First-principles data

compound	space group	method	cell volume per atom [A^3/atom]	measured
HfS16Sn6Zr	Cm	rev-vdW-DF2	22.9	-
MoPt2	Cmmm	GGA-PBEsol	15.1	MoPt2 (Immm): volume = 14.77 Å³/atom (diffraction)